DFT results

| crystal | symmetry | system | theory | remark | WF [eV] | lab value |
|---|---|---|---|---|---|---|
| TiSSe | P63mc | sheet, 4 layers | r2SCAN+rVV10 | - | 5.57 | - |
| CaAg | - | (001) slab, ≈14 Å thick, Ag → Au substitution at the outermost Ag sites | r2SCAN | - | 3.01 | - |
| HfPtSi (001) | Pnma | 7.5 Å thick film | r2SCAN+D3(BJ)-ATM | doubtful | 4.12 | - |
| orthorhombic TiNiSi (010) | - | 7.3 Å thick film | PBE | - | 4.44 | - |
| ScGaAl2P4 (110) | P4/mmm | 12.9 Å thick film | LDA | - | 4.87 | - |
| Ta3B2 | - | (100) film, about 9 Å thick, with V for the outermost Ta | PBE | - | 4.23 | - |
| PdPtSTe | R3m | two-dimensional structure, thickness 1 layer | optB88-vdW | doubtful | 5.66 | - |
| NbAs2 (niobium diarsenide) | C2/m | (100) facet, 4.1 Å thick film | PBE | - | 4.97 | - |
| HfTaSi | Ima2 | (010) surface, 6.3 Å film | PBE | - | 3.49 | - |
| PdIn2 (010) | I4/mmm | 7.3 Å thick film | r2SCAN | - | 4.43 | - |
| IrCoAl2 (110) | Fm-3m | 8.3 Å thick film | PBEsol | - | 5.02 | - |
| ZrSnSe4 | P2/m | two-dimensional structure, 2-layer | r2SCAN | - | 6.08 | - |
| Hf2Ga (101) | I4/mcm | 6.2 Å thick film | PBEsol | - | 3.86 | - |
| NbWTe3S | - | sheet | LDA | doubtful | 4.92 | - |
| BAs (boron arsenide) | P6_3/mmc | two-dimensional structure, 3-layer | LDA | - | 5.17 | - |
| CoAl (cobalt aluminide) | - | (100) slab, ~8 Å thick, indexed on the ordered crystal's axes, outermost Al replaced by Si | LDA | - | 4.78 | - |
| ZrNb2CN2 (001) | I4/mmm | 13.3 Å thick film | PBE | - | 2.84 | - |
| ordered W0.5Mo0.5Ge0.5Si1.5 (010) | Amm2 | 9.2 Å thick film | PBE | - | 4.31 | - |
| CuSn4AuBi4 (100) | C2 | 13.2 Å thick film | PBE | - | 4.08 | - |
| 6R-TaSe2 | R3m | sheet, 2 layers | r2SCAN | doubtful | 5.51 | TaSe2 (P63/mmc): work function 5.5 eV (film, 4 layers, in-situ ultraviolet photoemission) |
| In | Im-3m | (110) surface, 5.4 Å film | PBEsol | - | 4.09 | In (phase not stated): work function 4.12 eV (polycrystal or average over low-index faces) |
| GeSSe | P3m1 | two-dimensional structure, 2-layer | PBEsol+D3 | doubtful | 6.00 | - |
| ordered Si1.5Ge0.5C (010) | Cc | 5.0 Å thick film | HSEsol | - | 5.33 | - |
| corundum-type rhodium(III) oxide (0001) | - | 4.7 Å thick film | revTPSS | - | 5.05 | - |
| InSc2N3 (10-10) | P-3m1 | 5.6 Å thick film | PBE | - | 2.86 | - |
| ZnTeO4 (100) | Pnma | 4.9 Å thick film | revPBE | - | 5.56 | - |
| ScMn2 Laves phase (10-10) | - | 4.2 Å thick film | RPBE | doubtful | 2.49 | - |
| α-tungsten disilicide (001) | - | 3.9 Å thick film | PBE | - | 4.48 | WSi2 (I4/mmm): work function 4.7 eV (approximate mid-value of reported values) |
| ordered AlP0.25As0.5Sb0.25 (11-20) | R3m | 6.1 Å thick film | PBEsol | - | 5.00 | - |
| MoN (molybdenum mononitride) | P6_3/mmc | (11-20) facet, 4.3 Å thick film | LDA | - | 4.58 | MoN (phase not stated): work function 5.33 eV (capacitor top electrode material) |
| face-centered cubic palladium (110) | - | 4.1 Å thick film | optB88-vdW | - | 4.97 | work function 5.2 eV ((110) face) |
| Mo3Ni (111) | Pm-3m | 8.8 Å thick film | PBEsol | - | 4.90 | - |